According to PET-OMat-S (machine-learned potential), ZrHf2 (P-3m1, no. 164) (at a pressure of 1 GPa) has a V/N of 22.5 Å³ per atom.
According to PET-OMat-S (machine-learned potential), ordered GaAs0.75Sb0.25 (Pmm2, no. 25) has a V/N of 25.3 Å³ per atom.
According to PBE, sulvanite-type copper tantalum sulfide (P-43m, no. 215) has a V/N of 21.4 Å³ per atom.
According to PET-OMat-S (machine-learned potential), Mg2La (P6_3/mmc, no. 194) has a V/N of 28.2 Å³ per atom. When Mg2La (Fd-3m) is measured, the volume is 28.27 Å³/atom (diffraction).
According to MS2, Al3Zr3C5 (P6_3/mmc, no. 194) (biaxially strained by -3.6% in the (11-20) plane) has a V/N of 11.5 Å³ per atom.
At the PBEsol level, ordered W0.5Mo0.5Ge0.5Si1.5 (Cm, no. 8) (under uniaxial strain of +3% in the [100] direction) shows a V/N of 14.0 Å³ per atom.
At the MACE-MPA-0 (machine-learned potential) level, ordered Al0.75In0.25N (I4/mmm, no. 139) shows a V/N of 9.7 Å³ per atom.
According to PBE, Ta5NbC6 (P-6) (at 3 GPa) has a V/N of 12.1 Å³ per atom.
According to PBEsol, GaCu2ScO4 (C2/m, no. 12) has a V/N of 11.8 Å³ per atom.
At the LDA level, iron monosilicide (P6_3/mmc, no. 194) (relaxed from the NiAs structure type) shows a V/N of 10.8 Å³ per atom.
According to PET-OMAD-S (machine-learned potential), Ti2NF2Cl (Pmmm, no. 47) (under uniaxial strain of -1% in the [010] direction) has a V/N of 13.1 Å³ per atom.
According to PBEsol, ordered Mg0.5Zn0.5O (R3m, no. 160) (biaxially strained by -1.5% in the (10-10) plane) has a V/N of 11.7 Å³ per atom.
According to r²SCAN, MoSi2-type Au2Al has a V/N of 16.4 Å³ per atom.
At the PET-OMAD-S (machine-learned potential) level, SnInAu2Sb2 (R3m, no. 160) (under uniaxial strain of -0.75% in the [0001] direction) shows a V/N of 25.0 Å³ per atom.
According to LDA, tantalum nitride (P6_3/mmc, no. 194) has a V/N of 10.2 Å³ per atom. In the lab, TaN (P63/mmc) shows a volume of 9.89 Å³/atom (diffraction).
According to PBE, MoNbTi2Zr4Si8 (Cm, no. 8) has a V/N of 16.3 Å³ per atom.
At the PET-MAD-S 1.6 (machine-learned potential) level, beta-AlGaO3 (C2/m, no. 12) shows a V/N of 9.9 Å³ per atom.
According to PBE, ZnMg6Se7 (R-3m, no. 166) has a V/N of 20.7 Å³ per atom.
At the PBE+D3(BJ) level, arsenic pentafluoride (I4/m, no. 87) (at a pressure of 1 GPa) shows a V/N of 12.8 Å³ per atom. When AsF5 (P63/mmc) at ambient pressure is measured, the volume is 15.42 Å³/atom (diffraction).
According to PBEsol, SrBa2Si6N2O12 (P3, no. 143) (at a pressure of 3 GPa) has a V/N of 12.8 Å³ per atom.
At the rev-vdW-DF2 level, ordered Sn0.75Si0.75Ge0.5C (P3m1, no. 156) shows a V/N of 16.8 Å³ per atom.
At the PBE level, La4P2Te3 (P-6m2) shows a V/N of 35.7 Å³ per atom.
At the PBE level, scandium niobate (P-4m2, no. 115) shows a V/N of 10.8 Å³ per atom.
According to PET-OMat-S (machine-learned potential), In2EuSi2 (P4mm, no. 99) has a V/N of 29.2 Å³ per atom.
At the PBEsol level, aluminum tantalate (Pbcn, no. 60) (under uniaxial strain of +2% in the [010] direction) shows a V/N of 10.1 Å³ per atom. In experiments on unstrained AlTaO4 (Pbcn), the volume is 10.06 Å³/atom (diffraction).
According to vdW-DF2, Sn4Ag3Au (P2/m, no. 10) has a V/N of 28.0 Å³ per atom.
At the PBEsol level, SnSiGeO6 (P1, no. 1) shows a V/N of 14.4 Å³ per atom.
According to PBE, Ni9Pt2Mn (Cmmm, no. 65) has a V/N of 12.0 Å³ per atom.
According to r2SCAN+rVV10, Zr2PbSrO6 (P4/mmm, no. 123) has a V/N of 14.2 Å³ per atom.
At the PW91 level, Zr2CIn MAX phase shows a V/N of 18.6 Å³ per atom.
According to PBEsol, ScInGa2O6 (P-3m1) (+1% biaxial strain in the (0001) plane) has a V/N of 11.4 Å³ per atom.
According to SevenNet-0 (machine-learned potential), NiAgF4 (Cmmm, no. 65) has a V/N of 13.6 Å³ per atom.